compound & symmetry & case & expt. & theory & remark & net magnetic moment μ [μB/atom] \\
\hline
Fe4IrRhSi2 & P-4m2 & - & - & HSE & - & 1.3 \\
Ti₂Ag₃ & #129 & - & - & revTPSS & - & 0.1 \\
HfZr₂VN₄ & #5 & ferromagnetic & - & r²SCAN & - & 0.3 \\
TaCoNiGa & #216 & same cell size and shape as TaCoNiAl & - & v2-sregTM & - & 0.3 \\
FeCo3Ni2 & Amm2 & - & - & DFT-LDA & - & 1.3 \\
FePtPd₃Ir₃ & #25 & - & - & DFT-LDA & - & 0.4 \\
ReCo₂Si & #225 & - & - & r²SCAN & - & 1.2 \\
D022 VPt3 & I4/mmm & -3% uniaxial strain along [001], other dimensions held & unstrained VPt3 (I4/mmm): saturation moment per atom = 0.025 μB (4.2 K, high-field magnetization to 150 kOe) & GGA-PBEsol & - & 0.0 \\
SrCaIr2O6 & C2/m & - & - & GGA-PBEsol & - & 0.0 \\
NaNiTl₂F₆ & #139 & - & - & HSE & - & 0.1 \\
CuRhF₆ & #147 & - & - & BEEF-vdW & doubtful & 0.1 \\
NpNi2Si2 & I4/mmm & +1.5% biaxial strain in the (110) plane & - & GGA-PBEsol & - & 0.0 \\
La₂NiVO₆ & #148 & - & - & PBEsol+SOC & - & 0.1 \\
MnI₃ & #193 & spin spiral, turn angle 90° & - & HSE & - & 0.0 \\
Y2CoWO6 & R-3 & - & - & vdW-DF-cx & - & 0.2 \\
Ba₂PrRuO₆ & #123 & uniaxial strain ε = +4.5% along [100] & - & HLE17 & doubtful & 0.4 \\
CsK₂Cr₃Te₆ & #12 & AFM stacking of FM (001) layers & - & r²SCAN & - & 0.0 \\
CsVSb & #129 & - & - & PBEsol+SOC & - & 0.0 \\
Fe₃Co₄Mn₃ & #156 & - & - & optB86b-vdW & - & 2.4 \\
MnN₂O₂ & #164 & - & - & rSCAN & - & 0.6 \\
Co₃Au₃Ag₂ & #6 & same cell size and shape as Co₃Au₃In₂ & - & GGA-PBEsol & - & 0.0 \\
Co₂Pd₂Cu & #107 & - & - & optPBE-vdW & - & 0.7 \\
TbOF & #67 & - & - & N12 & - & 0.0 \\
wolframite-type NiMoO₄ & #13 & spin spiral, turn angle 120° & - & HSE & - & 0.0 \\
Eu2Zn7Al & P-4m2 & +2% uniaxial strain along [110], other dimensions held & - & HSE & - & 1.5 \\
Ti₂MnFe & #123 & P4/mmm ordering, 33% unlike pairs & - & r²SCAN & doubtful & 0.2 \\
UPt₂In & #139 & +3% biaxial strain parallel to (001), zero out-of-plane strain & - & HSE & - & 0.0 \\
Mn₂Co₃Sn & #164 & - & - & DFT-LDA & - & 1.5 \\
CoZr4N5 & I4/m & spins ferromagnetic & - & rev-vdW-DF2 & - & 0.2 \\
MgCo₂O₃ & #12 & - & - & GGA-PBEsol & - & 1.0 \\
La₂Rh₄FeSb₃ & #115 & - & - & HSE & - & 0.3 \\
MnNi₃Ga₂ & #164 & ↑↑↓ spin order & - & GGA-PBEsol & - & 0.2 \\